DFT results

BaSrPtGa (space group R3m), at a pressure of 2 GPa
functional: PET-MAD-S 1.6 (machine-learned potential)
volume per atom: 33.3 A^3/atom

Cs₂AuAs (space group Cmcm), biaxially strained by +1.5% in the (001) plane, cell otherwise fixed
functional: PBEsol
remark: doubtful
orientationally averaged electronic relative permittivity εr,∞: 7.451
long-wavelength refractive index n∞ averaged over polarisation directions: 2.730

Ca₂In (space group I4/mmm)
functional: HSE06
N(E) within ~0.2 eV of EF: 0.542 states/eV per atom
mean Fermi speed: 6.839 10⁵ m/s

AlPTeSe₃ (space group P1)
functional: OFR2
volume per atom: 27.5 A^3/atom

ZnSbS3 (space group C2/m)
functional: r²SCAN+D3(BJ)
computed smallest direct gap: 0.688 eV

MgTi₅ (space group P6̄m2), at a pressure of 5 GPa
functional: PBEsol
N(E) within ~0.2 eV of EF: 0.990 states/eV per atom

delafossite PdCoO2 (space group R-3m), +1.5% uniaxial strain along [0001], other dimensions held
functional: r2SCAN
N(E) within ~0.2 eV of EF: 0.134 states/eV per atom
isotropically averaged Drude plasma energy: 3.634 eV
Drude ħω_p (ab-plane component): 4.447 eV
direction-averaged ρλ: 23.48 10⁻¹⁶ Ω m²
bulk resistivity × MFP, basal plane: 15.68 10⁻¹⁶ Ω m²
E_strained − E_unstrained: 4.109 meV atom⁻¹
experiment: unstrained PdCoO2 (R-3m): plasma energy = 4.09 eV (single crystal, in the basal plane, Drude fit to the optical conductivity)

ordered Cs₀.₅Rb₁.₅NiO₂ (space group Amm2)
functional: PBEsol
magnetic moment: 0.40 μ_B/atom

Rb₂CN₂ (space group C2/m)
functional: PET-OMat-S (machine-learned potential)
lowest zone-center optical phonon frequency (negative if imaginary): 64.71 cm^-1

Na₂Mg₂PBi (space group P4mm)
functional: PBEsol
effective mass of electrons: 0.09 m0

CrMn₂Ga (space group Fm3̄m), biaxially strained by +2.4% in the (001) plane, cell otherwise fixed
functional: SOGGA
remark: doubtful
N(E) within ~0.2 eV of EF: 0.883 states/eV per atom
mean Fermi speed: 1.803 10⁵ m/s
spin polarization around the Fermi energy: -88.17 %
maximum spin magnetic moment on a single atom: 1.236 Bohr magnetons
E_strained − E_unstrained: 18.08 meV atom⁻¹
mean in-plane stress (negative in compression): 9.976 GPa

KBaAgVSe4 (space group I-4)
functional: r2SCAN
density: 4.637 g cm⁻³
average nearest-neighbor distance ⟨dNN⟩: 2.624 angstrom
lattice parameter a: 7.627 angstrom
c-axis length: 8.016 angstrom
⟨d⟩ from the K site to its 4 NNs: 3.138 angstrom